Simulation summary

| crystal | symmetry | system | theory | volume [Å³ per atom] | expt. |
|---|---|---|---|---|---|
| Sc2SeO | R-3m | - | DFT-HSE06 | 15.2 | - |
| Ti3ZnAl2 | P4/mmm | - | DFT-HSE06 | 15.8 | - |
| BaTiP2 | R-3m | - | PET-OMat-S (machine-learned potential) | 23.0 | - |
| Ti3MgN2 | P63/mmc | - | HISS | 12.6 | - |
| cubic CsCdCl3 | - | +4.5% (001) biaxial strain | DFT-PBEsol | 30.1 | unstrained CsCdCl3 (Pm-3m): volume = 28.12 Å³/atom (diffraction) |
| Ga6P2As3Sb | P-4m2 | - | DFT-HSE06 | 23.0 | - |
| MgCu3B | Pm-3m | - | LAK | 13.0 | - |
| IrSn | Cmcm | - | DFT-PBEsol | 19.2 | IrSn (P63/mmc): volume = 19.05 Å³/atom (diffraction) |